Simulation summary

formula & space group & system & observed & method & remark & result \\
\hline
Ga₃AlSb₂As₂ & P4̄m2, #115 & - & - & PBEsol & - & effective mass of electrons 0.03 mₑ \\
rocksalt LiBr & Fm3̄m, #225 & - & Poisson's ratio 0.256 (298 K, isotropic value quoted from compiled elastic data), longitudinal speed of sound 3.613 km/s (rock salt, 300 K, Hill average of single-crystal elastic constants, ultrasonic pulse), transverse speed of sound 2.083 km/s (rock salt, 295 K, Hill average of single-crystal elastic constants, ultrasonic pulse), Debye temperature 340 K (from measurements near half the Debye temperature) & PBEsol & - & Hill-averaged Poisson ratio 0.230; polycrystalline longitudinal elastic wave velocity v_l 3.860 km/s; S-wave velocity of the polycrystalline material 2.286 km/s; Debye temperature Θ_D from the average sound velocity 278.7 K \\
HfZrNb₂W₂ & Pmma, #51 & - & - & LDA & - & density ρ 12.49 g/cm³; nearest-neighbor distance averaged over all atoms 2.820 Å; a 5.408 Å; unit cell dimension b 5.327 Å; lattice constant c 7.600 Å; mean Nb-site bond distance (CN = 6) 2.692 Å \\
W₃MoO₁₂ & I4mm, #107 & at a pressure of 3 GPa & - & PBEsol & - & volume strain ε_V -1.710 % \\
Ti₂Pt₂GeSi & R3m, #160 & - & - & PBE0 & - & calculated bandgap energy 2.37 eV \\
Li₂NbOF₅ & P3₁, #144 & - & - & HSE06@PBE & - & calculated direct band gap 6.483 eV \\
AuMg₄As₃ & P6̄m2, #187 & - & - & PBEsol & - & volume per atom 21.5 Å^3/atom \\
B₂NP & R3m, #160 & uniaxial strain ∥ [0001]: +1.6% & - & rev-vdW-DF2 & - & strain energy 3.972 meV/atom; uniaxial normal stress (compression negative) 8.854 GPa \\
Hf₃Zn & Pmm2, #25 & using the Ti₃Zn cell parameters & - & revTPSS & - & N(E) within ~0.2 eV of E_F 0.701 states/eV per atom; average Fermi velocity 2.987 10⁵ m/s \\
PtNi₃GeSi₃ & Pm, #6 & - & - & WC & doubtful: it includes the strain energy of another functional's geometry & ΔE_f -0.54 eV/atom \\
K₆CoGe₂O₈ & P1̄, #2 & - & - & r2SCAN & - & highest spin magnetic moment among all atomic sites 2.620 μB \\
Ti₂Ta₂Ru₅Ni & P4mm, #99 & using the Ti₂Ta₂Co₅Ni cell parameters & - & PBEsol & - & N(E) within ~0.2 eV of E_F 0.701 states/eV per atom \\
HfSiC₂ & Cm, #8 & - & - & PBE & - & calculated bandgap energy 0.31 eV \\
Ca₂Si₂AsP₂Cl₃ & Cm, #8 & using the Ca₂Si₂AsP₂Br₃ cell parameters & - & PBEsol & - & nearest-neighbor distance averaged over all atoms 2.431 Å \\
WO₃ & P4̄2₁m, #113 & uniaxial strain ∥ [110]: +1.5% & unstrained WO3 (P21/c): smallest direct gap 3.5 eV (direct optical gap, photoelectrochemical) & HSE06@PBE & - & calculated direct band gap 3.067 eV \\
R-Nb2O5 & C2/m & -1% biaxial strain in the (001) plane & - & PBE & doubtful: the pseudopotential, basis or grid may have caused an error & longest Nb–neighbour distance in the first coordination sphere 2.317 Å; (001) out-of-plane strain 0.853 % \\
HgZnSe₂ & P3̄m1, #164 & - & - & rev-vdW-DF2 & without LO-TO splitting & highest phonon wavenumber at q = 0 (without LO–TO splitting) 183 cm^-1 \\
BaSrPb₂O₆ & Imm2, #44 & - & - & MACE-MPA-0 (machine-learned potential) & - & volume per atom 15.9 Å^3/atom \\
CdZnS₂ & R3m, #160 & - & - & LDA & - & volume per atom 21.3 Å^3/atom \\
AgAuS & Cmcm & - & - & PW91 & - & calculated direct band gap 0.394 eV \\
Zn₂Ta₂O₇ & C2/m, #12 & - & - & PW91 & doubtful & directional harmonic mean hole mass ⟨1/m_h*⟩⁻¹ 4.243 mₑ \\
Zn2GaAl3O8 & Cm & -0.75% biaxial strain in the (001) plane & - & PBE & - & calculated direct band gap 2.226 eV \\
PtPdSi₂ & P2₁/m, #11 & uniaxial strain ∥ [100]: -1.5% & - & LAK & - & N(E) within ~0.2 eV of E_F 0.218 states/eV per atom \\
Pb₂HfGeN₄ & Cm, #8 & uniaxial strain ∥ [100]: +1% & - & PBE & - & a 9.861 Å; unit cell dimension b 5.991 Å; lattice constant c 5.457 Å; density ρ 8.874 g/cm³; nearest-neighbor distance averaged over all atoms 2.030 Å; min. Hf–1NN distance 2.034 Å \\